r2SCAN predicts that orthorhombic barium cobalt niobium oxide (Ba₄CoNbO₈) (Cmmm, No. 65) has a largest local spin magnetic moment μ_spin of 3.020 Bohr magnetons. PBE gives tetragonal titanium tantalum niobium carbide (TiTaNbC₃) (I4mm, No. 107) (+1% [110] uniaxial strain, lateral dimensions fixed) a calculated electronic band gap of 0.00 eV. PBE predicts that TiNbRu2 (Pmma) (+1% biaxial strain in the (001) plane) has a density of states within about 0.2 eV of the Fermi energy of 0.701 states/eV per atom, an elastic strain energy of 2.941 meV/atom and an average in-plane normal stress (+ tensile, − compressive) of 3.322 GPa. PBEsol predicts that Gd2Co7-type La₂Ni₇ ((0001) biaxial strain, ε = +2%) has an a of 5.050 Å, a c of 35.73 Å, a density ρ of 8.695 g/cm^3, an average nearest-neighbor distance ⟨dNN⟩ of 2.532 Å, a min. Ni–1NN distance of 2.420 Å and a longest Ni–neighbour distance in the first coordination sphere of 2.865 Å. Experiment gives unstrained La2Ni7 (Ce2Ni7 type, P63/mmc) a density of 8.345 g/cm³ (single crystal, 293 K, X-ray density, single-crystal X-ray diffraction). LAK predicts that cubic Si₃C₅ (P-43m, No. 215) has a calculated electronic band gap of 2.15 eV. GW (G₀W₀@PBEsol) predicts that trigonal Ca₂SbCl (P3m1, No. 156) has a calculated electronic band gap of 2.01 eV. LDA predicts that orthorhombic tin molybdenum oxide (SnMoO₄) (Cmmm, No. 65) has a density of states within about 0.2 eV of the Fermi energy of 0.391 states/eV per atom, a near-EF spin polarization of 63.38 % and a largest local spin magnetic moment μ_spin of 1.720 Bohr magnetons. PBEsol predicts that ZrSiSe (P4/nmm) has an isotropic shear modulus μ (Hill approximation) of 80.56 GPa, a Young's modulus E in the Hill approximation of 196.7 GPa, a C11 of 235.1 GPa, a C12 of 73.78 GPa, a C13 of 80.74 GPa and a C33 of 143.6 GPa. PBEsol predicts that hexagonal Rh-Co-Ag compound RhCo₄Ag (P-6, No. 174) has a magnetic moment per atom of 1.31 μB per atom. PET-MAD-S 1.6+D3(BJ) (machine-learned potential) gives a sheet of PtS2 (+1.2% biaxial strain in its plane) a lowest optical phonon frequency at Γ (imaginary shown as negative) of 283.4 cm⁻¹. PBE predicts that orthorhombic Fe-Pt-Ni compound FePtNi₆ (Pmm2, No. 25) has a magnetic moment per atom of 0.88 μB per atom. rev-vdW-DF2 gives monoclinic Sn₄SSe₃ (Pm, No. 6) a calculated minimum vertical band gap of 0.756 eV. In the lab, Sn4SSe3 (alloy, Pnma) shows a band gap of 0.99 eV (77 K). CHGNet 0.3.0 (machine-learned potential) gives orthorhombic SnSiO₄ (Cmmm, No. 65) a bulk elastic modulus of 213 GPa. HSE06 gives Mg6PAs3 (R-3m) a calculated minimum vertical band gap of 1.460 eV. LDA predicts that wurtzite cadmium sulphide has a calculated minimum vertical band gap of 0.934 eV. In experiments on it, the band gap is 2.42 eV (wurtzite, at Γ). LDA gives a 2D sheet of zirconium tin sulfide (ZrSnS₄) a formation enthalpy of -0.98 eV per atom.